Simulation summary

When CuGaO2 (R-3m) is measured, the band gap is 2.55 eV (powder, optical absorption). PBEsol+SOC predicts that delafossite CuGaO2 has a computed largest gap near E_F of 0.941 eV and a computed E_gap (HOMO-LUMO) of 0.941 eV.
DFT (PBEsol) gives a Ti-for-Mo substitution (12-fold site) in Mo3Al8 (C2/m, monoclinic) (1/9 substitution) a DOS near E_F (about ±0.4 eV) of 0.356 states/eV per atom.
HSE06+D3 gives Sb2Se3S (Cm, monoclinic) a computed band-gap energy of 1.47 eV.
HSE06 hybrid DFT gives a neutral Ta-on-Te antisite in K3TaSeTe3 (R3m, rhombohedral) (supercell size: 32 atoms, reference: pure elements) an energy of formation of 7.19 eV.
r²SCAN+D3(BJ) gives an ultrathin sheet of BiSbSeTe2 (R-3m, rhombohedral) (1 ML) a conduction-band effective mass of 0.11 m₀.
DFT (PBEsol) predicts that Ta3Mo2Rh (Cmmm, orthorhombic) has a Debye temperature from elastic constants of 362.2 K.
PET-OMAD-S (machine-learned potential) predicts that Ti7BiGa4N4 (P-6m2, hexagonal) (dopant pair: middle) has a pair association energy (negative favors association) of -0.381 eV.
r2SCAN meta-GGA predicts that the (111) surface plane of Ta2Co6B (Fm-3m, cubic) (film thickness 4.2 Å) has a DOS near E_F (about ±0.2 eV) of 0.795 states/eV per atom, a near-E_F spin polarization of -75.28 % and a largest local spin magnetic moment μ_spin of 0.997 μ_B.
DFT (PBEsol) gives an As-for-Cu substitution in L12 PtCu3 (1/24 substitution) a DOS near E_F (about ±0.4 eV) of 0.357 states/eV per atom.
HSE06 hybrid DFT gives Al substituting for Ga in BaMg2Ag2Ga2 (R-3m) (1 in 8) a ΔE_sub of 0.35 eV.
DFT (PBEsol) gives a Pb-for-La substitution in orthorhombic La2CuO4 (1/8 substitution) a ΔE_sub of 6.01 eV.
HSE06 hybrid DFT predicts that the (10-10) surface plane of CaCuSn (P-62m, hexagonal) (film thickness 6.4 Å) has a DOS near E_F (about ±0.2 eV) of 0.512 states/eV per atom.
PBEsol+DMFT gives the (10-10) surface plane of VIrGa (P-62m, hexagonal) (film thickness 6.2 Å) (remark: doubtful: the result may owe much to the strain of another method's geometry) a largest lasting magnetic moment of any d shell in the paramagnetic regime of 1.698 μ_B, a maximum instantaneous local moment of a d shell of 2.478 μ_B and a ratio of the quasiparticle effective mass to the band mass of 2.382.
r2SCAN meta-GGA gives CrPt6Au (P4/mmm, tetragonal) a cell parameter a of 3.929 Å and a unit cell dimension c of 7.917 Å.
r2SCAN meta-GGA predicts that the (100) surface of AuCu2NiSn2 (C2/m) (13.0 Å film) has a surface energy σ of 0.89 J/m2.
HSE06 hybrid DFT gives the (100) surface plane of ZrCoPt2 (I4/mmm, tetragonal) (film thickness 5.8 Å) a net magnetic moment μ of 0.34 μB/atom.
HSE12s gives the (100) surface plane of TaIr5 (Cmmm, orthorhombic) (film thickness 5.8 Å) a computed band-gap energy of 0.00 eV.
r2SCAN meta-GGA predicts that Rb6Tl3As2P (C2, monoclinic) has an average volume per atom of 39.4 Å³/atom.
r2SCAN meta-GGA predicts that La8Sb2SeS5 (Fmmm, orthorhombic) has a density of 5.824 g/cm³, a mean nearest-neighbor separation of 2.995 Å, a cell parameter a of 8.627 Å, a b-axis length of 12.23 Å, a unit cell dimension c of 17.23 Å and an average distance d_avg from Se to the 6 nearest atoms of 3.043 Å.
PET-OMAD-S (machine-learned potential) predicts that Ba4SeTe3 (Cmmm, orthorhombic) has an average volume per atom of 40.2 Å³/atom.
DFT (PBEsol) gives a neutral Bi vacancy in K4CdBi2 (R-3m) (28-atom cell) (remark: doubtful) a net magnetic moment of the simulation cell (spin only) of 0.215 μ_B and a largest local spin magnetic moment μ_spin of 0.005 μ_B.
DFT (PBEsol) predicts that Ca3Cd4 (Immm, orthorhombic) has an average volume per atom of 26.9 Å³/atom.
r2SCAN meta-GGA gives the (101) surface plane of BaSr2In3 (P4/mmm, tetragonal) (film thickness 7.7 Å) a DOS near E_F (about ±0.2 eV) of 0.562 states/eV per atom.
r2SCAN meta-GGA gives a neutral Ga monovacancy in Sc2CuGa2 (P4/mbm, tetragonal) (supercell size: 30 atoms, reference: pure elements) an energy of formation of 2.04 eV.
DFT (PBEsol) gives a neutral Au monovacancy (site 3 of 4) in Au4InSi (P-1, triclinic) (36-atom simulation cell) (remark: doubtful: a reported test of magnetic order or of stability may not show what is said of it) a maximum host-atom displacement Δr_max of 0.986 Å.
HSE06 hybrid DFT predicts that Cr substituting for V in A15 V3Ge (Pm-3n) (1 in 24) has a DOS near E_F (about ±0.4 eV) of 0.836 states/eV per atom.
DFT (PBEsol) predicts that TaW5Pt2 (P-4m2, tetragonal) has an E_form of -0.07 eV atom⁻¹.
DFT (PBEsol) predicts that the (10-10) surface of Sc4RhAu2Ag (R-3m) (5.4 Å film) has a vacuum work function of 3.45 eV.
r²SCAN-L predicts that a neutral Ca self-interstitial in SrCa2Zn2Si2 (R-3m, rhombohedral) (28-atom simulation cell) has a DOS near E_F (about ±0.4 eV) of 0.427 states/eV per atom.
r2SCAN meta-GGA gives the (100) surface plane of USiSe (I4/mmm, tetragonal) (film thickness 3.9 Å) a vacuum work function of 4.90 eV.
PET-OMat-S (machine-learned potential) gives MgPb3S2Se2 (R-3m, rhombohedral) a C44 of 40.67 GPa, a Poisson's ratio (Hill) of 0.278, a polycrystalline P-wave velocity of 3.567 km/s, an aggregate shear-wave velocity V_S of 1.978 km/s and a Debye temperature from elastic constants of 221.4 K.
r²SCAN+D3(BJ)-ATM predicts that a neutral Zr monovacancy (site 1 of 2) in HfZr3N4 (P-6m2, hexagonal) (supercell size: 32 atoms, reference: pure elements) has an energy of formation of 4.37 eV.